First-principles data

HSEsol predicts that Rb3BiS3 (space group P213) has a net magnetic moment μ of 0.0 μB/atom.
r²SCAN predicts that Cs2S2O7 (space group Imm2) has a density ρ of 3.27 g cm⁻³ and a cohesive energy of the solid of 4.24 eV per atom.
r²SCAN gives cesium iron palladium fluoride (CsFePdF6) (space group Imma) a formation energy from the elements of -2.4 eV per atom.
r²SCAN+rVV10 gives C6P2O5 (space group C2) a net magnetic moment μ of 0.0 μB/atom.
r²SCAN gives MnSiB (space group Pnma) a volume per atom of 9 A^3/atom.
r²SCAN gives Na3WN3 (space group Cmc21) a density ρ of 4.55 g cm⁻³ and a cohesive energy of the solid of 4.26 eV per atom.
r²SCAN+U predicts that cobalt gold oxide (CoAuO2) (space group P6_3/mmc) has a K0 of 212 GPa.
r²SCAN predicts that sodium gold selenide (Na3AuSe2) (space group R-3c) has a volume per atom of 26 A^3/atom.
r²SCAN+U predicts that cobalt niobium chloride (CoNbCl6) (space group R-3) has a density ρ of 3.33 g cm⁻³.
HSE predicts that magnesium zinc nitride (Mg2ZnN2) (space group P6_3/mmc) has a net magnetic moment μ of 0.0 μB/atom.
r²SCAN gives CaB2C2 (space group I4/mcm) (spin polarization neglected) a formation energy from the elements of -0.4 eV per atom.
r²SCANh predicts that magnesium titanium niobium oxide (Mg2TiNb8O16) (space group P2) has a volume per atom of 11 A^3/atom.
GGA-PBEsol predicts that Ti2Sb (space group P63/mmc) has a density ρ of 6.84 g cm⁻³ and a N(EF) of 1.50 per eV per atom.
r²SCAN+rVV10 gives In2TeS2 (space group Cmc2_1) a K0 of 25 GPa.
r²SCAN gives Cd2CN2Cl2 (space group C2/m) a formation energy from the elements of -0.6 eV per atom.
r²SCAN+U predicts that manganese chromium oxide (MnCr2O5) (space group C2/c) has a maximum magnetic moment on an individual atom of 2.56 μB, a saturation magnetisation μ_0M_s of 0.00 T and an energy change from FM to the most stable non-FM ordering of -8.7 meV per magnetic atom.
r²SCAN gives HfWCo intermetallic (space group Imma) (spin polarization neglected) a volume per atom of 16 A^3/atom.
r²SCAN predicts that K2PtTe (space group Cmcm) has a net magnetic moment μ of 0.0 μB/atom.
GGA-PBE predicts that strontium chromium fluoride (SrCrF4) (space group I4/mcm) has a volume per atom of 15 A^3/atom. In the lab, it shows a volume of 14.64 Å³/atom (diffraction).
HSE predicts that Tl3ErBr6 (space group C2) (remark: 4f levels left out) has a calculated minimum vertical gap between the valence and conduction bands of 3.91 eV.
r²SCAN predicts that AlMg4SbTe4 (space group P3m1) has a volume per atom of 33 A^3/atom.
r²SCAN gives KB2O3F (space group P321) a K0 of 53 GPa.
r²SCAN gives Fe2GaB2 (space group Cmmm) a density ρ of 7.38 g cm⁻³, a ΔE vs. competing phases of 74 meV/atom, a cohesive energy of the solid of 5.05 eV per atom and a N(EF) of 0.16 per eV per atom.
GGA-PBE gives K4CaU3O12 (space group Im-3m) a net magnetic moment μ of 0.0 μB/atom.
r²SCAN+rVV10 gives Be2PCl (space group Pna2_1) a calculated minimum vertical gap between the valence and conduction bands of 3.65 eV.
r²SCAN predicts that cerium technetium iron boride (CeTcFeB6) (space group Imm2) has a shear modulus of 176 GPa and an elastic modulus of 429 GPa.
rev-vdW-DF2 predicts that As2SeS2 (space group C2) has a volume per atom of 24 A^3/atom.
r²SCAN gives rhodium lead boride (Rh3PbB) (space group Pm-3m) a formation energy from the elements of -0.2 eV per atom.
HSE predicts that AgCs2BSe4 (space group P-1) has a calculated minimum vertical gap between the valence and conduction bands of 2.26 eV.
r²SCAN+rVV10 predicts that POBrCl2 (space group Pnma) has a net magnetic moment μ of 0.0 μB/atom.
r²SCAN gives CmVO4 (space group I4_1/amd) (element: Li) an average binding energy of interstitial Li of 1.32 eV per atom, a V_avg for Li intercalation of 1.32 V, a volumetric swelling on lithium uptake of 4.5 %, a lithium uptake in atoms per formula unit of 1 and a decomposition energy after filling with lithium (negative if stable) of 63 meV/atom.
r²SCAN+U predicts that barium nickel niobium oxide (Ba3Ni2NbO9) (space group R3m) has a density ρ of 6.16 g cm⁻³.